First-principles data

When NaFe(SeO$_{3}$)$_{2}$ (Pnma, #62) is calculated with r2SCAN+U, the volume per atom is 13.4 Å³ per atom.

We ran r2SCAN on U$_{2}$Os$_{2}$Zn (Immm, #71) and found that its average QTAIM atomic volume of U is 19.2 Å³, its average QTAIM atomic volume of Os is 20.9 Å³ and its average QTAIM atomic volume of Zn is 14.0 Å³.

We ran r2SCAN on ScRu$_{6}$P$_{4}$ (P$\bar{6}$m2, #187) and found that its Drude plasma frequency is 3.06 eV, its rms Fermi velocity ⟨v_F²⟩^(1/2) is 3.50 ×10⁵ m/s, its electrical resistivity times electron MFP is 20.2 ×10⁻¹⁶ Ω m², its ω$_{p}$,min is 2.03 eV, its highest plasma frequency ω$_{p}$ in any direction is 4.45 eV and its ρ$_{0λ}$ along the best axis is 9.71 ×10⁻¹⁶ Ω m².

We ran r2SCAN on ordered Rb$_{0.5}$K$_{0.5}$GaH$_{4}$ (R$\bar{3}$, #148) and found that its electron eff. mass (ab plane) is 0.72 m₀ and its electron effective mass m$_{e}$* along the c direction is 0.67 m₀.

When Ti4AlBi2 (I4/mcm, No. 140) is calculated with r2SCAN, the nearest-neighbour spacing d(Al–Al) is 2.52 angstrom, the nearest-neighbour bond length d(Ti–Al) is 2.70 angstrom and the nearest-neighbour bond length d(Ti–Bi) is 2.91 angstrom.

We ran r2SCAN on Pt12Zn3Ge (P4/mmm) and found that its maximum ρλ over the transport axes is 14.3 ×10⁻¹⁶ Ω m².

We ran r2SCAN+rVV10 on TlGa$_{5}$I$_{6}$ (C2/m, #12) and found that its formation enthalpy is -0.34 eV per atom.

We ran r2SCAN on lanthanum indium oxide (Imma, #74) and found that its volume per atom is 14.1 Å³ per atom. In the lab, LaInO3 (Pnma) shows a volume of 13.97 Å³/atom (295 K, diffraction).

We ran r2SCAN on ScAsTe (Pnma, #62) and found that its magnitude of the As quadrupole coupling constant is 185 MHz, its highest nuclear quadrupole resonance frequency of arsenic is 93.8 MHz, its V$_{zz}$ at the Te nucleus is 5.13 ×10²¹ V/m² and its (V$_{xx}$ − V$_{yy}$)/V$_{zz}$ at the Te site is 0.53.

When Sc4V2Sn3C3 (C2/c) is calculated with r2SCAN, the magnitude of the V spin magnetic moment with spin-orbit coupling is 0.38 μB and the net spin moment with SOC is 0.83 μB per formula unit.

When MgAg$_{3}$ZnAl (Cmcm, #63) is calculated with r2SCAN, the reflectance at 450 nm is 67 %, the reflectance at 550 nm is 70 %, the reflectance at 633 nm is 72 % and the reflectance at 650 nm is 73 %.

When V$_{2}$Ni$_{6}$Ir (C2/m, #12) is calculated with r2SCAN, the V$_{zz}$ at the V nucleus is 0.48 ×10²¹ V/m², the (V$_{xx}$ − V$_{yy}$)/V$_{zz}$ at the V site is 0.88, the magnitude of the V quadrupole coupling constant is 0.608 MHz and the highest nuclear quadrupole resonance frequency of vanadium is 0.119 MHz.

We ran r2SCAN on La3ScAl2O9 (P-3m1) and found that its distance to the convex hull is 51 meV atom⁻¹, its energy of cohesion is 6.88 eV per atom and its volumetric mass density is 6.30 g/cm^3.

When Mg$_{14}$ZnCrO$_{16}$ (Pmmm, #47) is calculated with r2SCAN+U, the elastic stiffness C11 is 289 GPa, the elastic stiffness C12 is 109 GPa, the elastic stiffness C13 is 113 GPa, the elastic stiffness C22 is 311 GPa, the elastic stiffness C23 is 95.0 GPa and the elastic stiffness C33 is 278 GPa.

We ran r2SCAN on Ag$_{2}$Au$_{2}$Zn$_{3}$ (C2/m, #12) and found that its formation enthalpy is -0.14 eV per atom.

When MoRh$_{3}$Ga$_{2}$ (P4/mmm, #123) is calculated with r2SCAN, the spectral extent of optical hyperbolicity is 0.00 eV and the ⟨ε$_{2}$^inter⟩ (800–2500 nm) is 35.